Crystal & Space group & Theory & Theoretical bandgap [eV] & experiment \\
\hline
MgSb$_{2}$O$_{6}$ & P$\bar{3}$1m & r²SCAN0 & 5.48 & MgSb2O6 (P42/mnm): band gap = 4.05 eV (powder, UV-vis diffuse reflectance) \\